First-principles data

- hcp lutetium, +3% (11$\bar{2}$0) biaxial strain: MS2 computed bandgap 0.00 eV; vs experiment: unstrained Lu (P63/mmc): band gap 0 eV (a metal, no gap)
- Ti$_{3}$CN$_{2}$ (#8): HSE06 DOS near E$_{F}$ (about ±0.2 eV) 0.434 states/eV per atom